First-principles data

With DFT-LDA, we obtain for Zn2PbTe4 (I-42m, no. 121) a calculated energy band gap of 0.0 eV.
Calculations on ordered Cs0.5Rb0.5BrF2 (R-3m, no. 166) with PET-MAD-S 1.6 (machine-learned potential) yield a bulk elastic modulus of 19 GPa.
Calculations on Hf2NbVN4 (P-1) (P-1 order with 60% unlike pairs) with PET-MAD-S 1.6 (machine-learned potential) yield an atomic volume of 11 Å3/atom.
Calculations on ordered PtGe0.5Sn0.5 (Fdd2, no. 43) with MACE-MPA-0 (machine-learned potential) yield an atomic volume of 19 Å3/atom.
With GFN1-xTB (tight binding), we obtain for epsilon-Ti2N (P4_2/mnm, no. 136) an atomic volume of 12 Å3/atom. In experiments on it, the volume is 12.37 Å³/atom (diffraction).
Calculations on Mg2AlSbN4 (Pmn2_1, no. 31) with r²SCAN yield an atomic volume of 13 Å3/atom.
With LAK, we obtain for Sr3AsClBr2 (P4/mmm) an atomic volume of 35 Å3/atom.
Calculations on Ba3CoC4 (C2/m, no. 12) with PBEsol+DMFT yield a calculated energy band gap of 0.0 eV.